First-principles data

In the lab, SnSe2 (P-3m1) shows a band gap of 1.0 eV (CdI2 type (C6), indirect).
Q: What does DFT-HSE06 give for CdI2-type stannic selenide?
A: The calculated energy gap is 1.43 eV.

Experiment gives Ba2InTe5Y (Cmc21) a band gap of 1.36 eV (powder, diffuse reflectance).
Task: estimate the LC-ωPBE result for Ba2InTe5Y (Cmc2_1) (at the r2SCAN+rVV10 geometry).
Answer: calculated energy gap 5.66 eV

Task: estimate the BLYP result for tetraboron carbide (Cm).
Answer: average volume per atom 7.4 Å³/atom

In experiments on Ni31Si12 (P321), a = 6.671, c = 12.288 Å (hexagonal, X-ray diffraction).
Q: What does PBE0 give for gamma-Ni31Si12?
A: The a-axis lattice constant is 6.568 Å and the c lattice constant is 12.203 Å.

Measurements on EuIr2Si2 (I4/mmm) find a volume of 16.78 Å³/atom (diffraction).
Q: What does rVV10 give for EuIr2Si2 (I4/mmm)?
A: The average volume per atom is 17.6 Å³/atom.

Task: estimate the r2SCAN0 result for caesium tin iodide (Pnma) (at the r2SCAN+rVV10 geometry) (remark: it relaxed far from the starting structure).
Answer: calculated energy gap 1.73 eV

In the lab, CsIO3 (R3m) shows a band gap of 4.2 eV (powder).
Q: What does HSE06+D3 give for CsIO3 (R3m)?
A: The calculated Eg (direct) is 4.26 eV.

In experiments on CuGaSe2 (I-42d), the volume is 21.76 Å³/atom (293 K, diffraction).
Q: What does revPBE+D3 give for chalcopyrite CGSe?
A: The average volume per atom is 21.4 Å³/atom.

Measurements on CeAl2 (Fd-3m) find a formation enthalpy of -150 kJ/mol (powder, 300 K, direct isoperibol calorimetry).
Task: estimate the PBE+D3 result for cerium dialuminide (Fd-3m).
Answer: ΔHf -0.43 eV/atom

Experimentally, Co2SiO4 (Pnma) has a volume of 10.57 Å³/atom (diffraction).
Task: estimate the optB88-vdW result for alpha-dicobalt silicate.
Answer: average volume per atom 10.4 Å³/atom

Task: estimate the G₀W₀@HSE06 result for ilmenite-type nickel titanium trioxide (r2SCAN+U relaxed structure).
Answer: calculated energy gap 4.90 eV

Experimentally, Th2S3 (Pnma) has a formation enthalpy of -1083.2 kJ/mol (orthorhombic, 298 K).
Q: What does BEEF-vdW, with its ensemble's spread give for dithorium trisulfide (Pnma)?
A: The ΔHf is -1.99 eV/atom.

In the lab, Ag5IO6 (R-3c) shows a = 5.937, c = 32.147 Å (diffraction).
Task: estimate the DFT-PBEsol result for pentasilver orthoperiodate (R-3c).
Answer: a-axis lattice constant 5.836 Å and c lattice constant 32.582 Å

Measurements on BaSe (Fm-3m) find a zone-centre LO phonon of 156 cm⁻¹.
Q: What does revPBE give for rock salt barium monoselenide?
A: The maximum phonon frequency at Γ with the non-analytical term correction is 161 cm-1 and the wavenumber of the LO mode at the zone centre is 161 cm-1.

Q: What does optB88-vdW give for GGG (Ia-3d) (remark: in its own antiferromagnetic order)?
A: The magnetic moment per atom is 0.00 Bohr magnetons per atom.

Q: What does DFT-PBE give for BrCdHgS (Cmmm)?
A: The ΔHf is -0.28 eV/atom.

Task: estimate the BLYP result for Li3NiCoMnO6 (C2).
Answer: ΔHf -1.72 eV/atom

In experiments on Al2Co3O12Si3 (Ia-3d), a = 11.46 Å (diffraction).
Q: What does r2SCANh give for garnet-type Al2Co3O12Si3?
A: The a-axis lattice constant is 11.414 Å.

Experiment gives RbI (Fm-3m) a bulk modulus of 11.07 GPa (rock salt, single crystal, 295 K, adiabatic, ultrasonic pulse).
Q: What does vdW-DF3-opt2 give for rock salt rubidium iodide?
A: The incompressibility is 12 GPa.

When LaPt (Cmcm) is measured, the formation enthalpy is -199 kJ/mol (298 K, high temperature calorimetry).
Task: estimate the vdW-DF2 result for LaPt (Cmcm).
Answer: ΔHf -1.43 eV/atom

Q: What does DFT-HSE06 give for double perovskite strontium aluminum niobate (remark: of the electrons alone, at long wavelengths)?
A: The refraction index is 2.01 and the linear birefringence is 0.000.

In experiments on MnCO3 (R-3c), the C33 is 133 GPa (Brillouin scattering), the C44 is 44.5 GPa (Brillouin scattering) and the C66 is 66 GPa (Brillouin scattering).
Q: What does optB88-vdW give for rhodochrosite (manganous carbonate) (R-3c)?
A: The elastic modulus C33 is 122 GPa, the elastic modulus C44 is 40.8 GPa and the elastic modulus C66 is 59.8 GPa.

Experimentally, Bi2Fe4O9 (Pbam) has an optical gap of 2.13 eV (mullite-type, powder, direct transition, calcined above 873 K, diffuse reflectance).
Task: estimate the BLYP result for Bi2Fe4O9 (Pbam).
Answer: calculated energy gap 0.56 eV

When LaS (Fm-3m) is measured, a = 5.84 Å (rock-salt).
Task: estimate the rev-vdW-DF2 result for rock salt lanthanum monosulphide.
Answer: a-axis lattice constant 5.850 Å

Q: What does HSE06, corrected for spin-orbit coupling give for AlC3Ta4 (P6_3/mmc)?
A: The ΔHf is -0.70 eV/atom.

Experimentally, Sb2Te3 (R-3m) has a static permittivity of 36.5 (trigonal, along c).
Q: What does BLYP give for rhombohedral diantimony tritelluride (remark: it relaxed far from the starting structure)?
A: The total (electronic + ionic) dielectric constant is 176.0.

Task: estimate the r2SCAN+rVV10 result for titanium(III) oxybromide (Pmmn).
Answer: cohesive energy 5.50 eV/atom

Experiment gives MnS (Fm-3m) a volume of 17.82 Å³/atom (diffraction).
Task: estimate the r2SCAN+rVV10 result for alabandite (manganous sulfide).
Answer: average volume per atom 17.0 Å³/atom

In experiments on Bi2Ge3O9 (P63/m), the volume is 14.86 Å³/atom (diffraction).
Q: What does vdW-DF3-opt2 give for Bi2Ge3O9 (P63/m)?
A: The average volume per atom is 15.0 Å³/atom.

Task: estimate the revPBE+D3 result for cerium monosilicide (Pnma).
Answer: ΔHf -0.66 eV/atom

Measurements on NbMn2 (P63/mmc) find a = 4.87, c = 7.96 Å (MgZn2 type (C14)).
Q: What does SCAN give for NbMn2 (P63/mmc)?
A: The a-axis lattice constant is 4.998 Å and the c lattice constant is 8.008 Å.

Measurements on Fe3Al (Fm-3m) find a Young's modulus of 140 GPa (DO3, listed for Cr-containing Fe3Al (about 5% Cr, minor Mo, Nb, Zr, B)), a C11 of 179 GPa (sound velocities) and a C12 of 131 GPa (298 K).
Q: What does PBE+D3 give for triiron aluminide (Fm-3m)?
A: The polycrystalline shear modulus G is 84.6 GPa, the polycrystalline Young's modulus E is 221 GPa, the Poisson's ratio (polycrystalline average) is 0.305, the elastic modulus C11 is 232 GPa, the elastic modulus C12 is 167 GPa and the elastic modulus C13 is 167 GPa.